First-principles data

Ga₂TeS (#166) / PBE / volume 22.1 Å3/atom
Al₆Co₂LaDy₃ (#194) / PBE / volume 20.8 Å3/atom
AlMo (#166) / PBE / volume 15.7 Å3/atom
ZnAgLa₂Sb₄ (#115) / PBE / volume 26.7 Å3/atom
In₂NSb (#160), uniaxial strain ∥ [11-20]: -1.5% / r2SCAN / volume 24.0 Å3/atom
body-centered cubic Ta / PBEsol / volume 17.7 Å3/atom [experiment: volume 18.06 Å³/atom (diffraction)]
Al₃Ti (#123) / r2SCAN / volume 16.1 Å3/atom
Ge (#206) / Tersoff (force field) / volume 21.0 Å3/atom [experiment: Ge (Fd-3m): volume 22.64 Å³/atom (298 K, diffraction)]
Rb4Au7Sn2 (R-3m) / WC / volume 30.1 Å3/atom [experiment: volume 29.88 Å³/atom (diffraction)]
ZrAg5Sn2 (Pmm2), +1% biaxial strain in the (100) plane / r2SCAN / volume 19.9 Å3/atom
GeAs2S4 (Pnma) / PBE / volume 23.1 Å3/atom
zinc-blende GeC, (001)-plane biaxial strain: +2% / revPBE+D3(BJ) / volume 12.2 Å3/atom
Sc3CoBC3 (Cm), +1.5% uniaxial strain along [100] / PET-OMat-S (machine-learned potential) / volume 11.6 Å3/atom
Fe (#139), uniaxial strain ∥ [100]: +1.6% / SevenNet-0 (machine-learned potential) / volume 10.8 Å3/atom [experiment: unstrained Fe (Im-3m): volume 11.73 Å³/atom (diffraction)]
WNbAs₂P₂ (#8), uniaxial strain ∥ [001]: -1.5% / PBEsol / volume 16.1 Å3/atom
hexagonal MoTe₂, uniaxial strain ∥ [1-100]: +3.6% / vdW-DF-cx / volume 25.6 Å3/atom [experiment: unstrained MoTe2 (P63/mmc): volume 24.96 Å³/atom (diffraction)]